Computed values

Crystal & Symmetry & Case & Functional & Remark & Result & experimental value \\
\hline
Pu2Ni2In(100) slab & P4/mbm, tetragonal & d_slab = 10.6 Å & MACE-MPA-0 (machine-learned potential) & not the ground state & surface energy σ 1.17 J/m2 & - \\
Ti3Ir2Pt & - & (101)-oriented film, thickness ≈ 11 Å, indexed as {301} in the underlying tetragonal cell, Ni substituted for the outermost Ir & r²SCAN & - & electronic density of states near the Fermi level (within about 0.2 eV) 0.638 states/eV per atom & - \\
Sn2GeSi3N8 & C2/m, monoclinic & Sb dopant on a Si site (6-fold site), on 1 of 6 sublattice sites & PBEsol+D3 & - & calculated largest gap near EF 0.721 eV; calculated energy separation between the highest filled and lowest empty states 0.000 eV & - \\
B2CS & I-42d, tetragonal & - & MACE-MPA-0+D3(BJ) (machine-learned potential) & - & incompressibility 204 GPa & - \\
AuAg4 & R-3m, rhombohedral & - & vdW-DF-C09 & doubtful: it includes the strain energy of another functional's geometry & enthalpy of formation -0.01 eV per atom & - \\
V6SnGe & Pm-3, cubic & Sb dopant on a Sn site, on 1 of 4 sublattice sites & r2SCAN+SOC & - & electronic density of states near the Fermi level (within about 0.4 eV) 1.209 states/eV per atom & - \\
TaPd8 & I4/mmm & (100) surface, 16.5 Å film & BLYP & doubtful: it includes the strain energy of another functional's geometry & surface energy σ 1.25 J/m2 & - \\
LaAu2In & P63/mmc, hexagonal & - & r2SCAN+D4+SOC & doubtful: it includes the strain energy of another functional's geometry & enthalpy of formation -0.78 eV per atom & - \\
Ta2Pd & P4/nmm, tetragonal & - & MS1 & - & calculated electronic band gap 0.00 eV & - \\
Ni3Ag3Al2 & Pmm2, orthorhombic & - & HSE & - & electronic density of states near the Fermi level (within about 0.4 eV) 0.352 states/eV per atom & - \\
Al4SbP3 & P-43m, cubic & - & r²SCAN & - & calculated electronic band gap 0.90 eV & - \\
TeO2(010) slab & Fdd2, orthorhombic & d_slab = 7.9 Å & HSE & - & calculated electronic band gap 4.78 eV & TeO2 (P41212): optical gap = 3.69 eV (from a Tauc plot for an indirect gap, at room temperature, by diffuse reflectance, on a powder) \\
Zr2TaFe(110) slab & P4mm, tetragonal & d_slab = 10.9 Å & LDA & - & workfunction 3.65 eV & - \\
Zr2WSi2 & P4/mbm, tetragonal & - & HSE & - & calculated electronic band gap 0.00 eV & - \\
HfV2Ga4 & I4/mmm & - & HSEsol & - & electronic density of states near the Fermi level (within about 0.2 eV) 0.258 states/eV per atom & - \\
LaY4Ag & P4/mmm, tetragonal & - & LDA & - & electronic density of states near the Fermi level (within about 0.4 eV) 1.457 states/eV per atom & - \\
MgCd2Zn3Te6 & Pm, monoclinic & neutral missing Te atom (site 2 of 6), 24-atom cell, chemical potentials of the pure elements & rMS-RPBEl & doubtful: it includes the strain energy of another functional's geometry & E_form 2.85 eV & - \\
Y2Pt2Pd4B & I4/mmm, tetragonal & - & LDA & doubtful: it includes the strain energy of another functional's geometry & enthalpy of formation -0.92 eV per atom & - \\
Pd6ZnSi & I4/mmm & - & PET-OMat-S (machine-learned potential) & - & elastic stiffness coefficient c44 72.11 GPa; ν (Hill average) 0.362; longitudinal acoustic velocity (polycrystalline average) 4.654 km s⁻¹; polycrystalline transverse sound velocity 2.163 km s⁻¹; elastic-constant Debye temperature TD 296.3 K & - \\
CuInTe2 & I-42d, tetragonal & As dopant on an In site, on 1 of 8 sublattice sites & evGW@r2SCAN & doubtful: the step to a band edge, which was taken from another method's bands, may not hold here & calculated largest gap near EF 0.573 eV; calculated energy separation between the highest filled and lowest empty states 0.573 eV & undoped CuInTe2 (I-42d): band gap = 0.96 eV \\
LiZrSe2(11-20) slab & P-3m1, trigonal & d_slab = 11.0 Å & GGA-PBEsol & - & calculated electronic band gap 0.00 eV & - \\
Ca2Zn4InGa3 & P-4m2 & neutral Zn vacancy (site 3 of 3), 30-atom cell & r²SCAN & - & mean outward relaxation of the nearest neighbours around the defect -0.101 Å; largest atomic shift in the host crystal 0.335 Å & - \\
Fe3Co2Ga & C2/m, monoclinic & - & r²SCAN & - & net spin moment 1.97 μ_B/atom & - \\
Ca2TiIr3 & P63/mmc, hexagonal & Sc dopant on a Ti site, on 1 of 6 sublattice sites & r²SCAN & - & energy of substitution 0.20 eV & - \\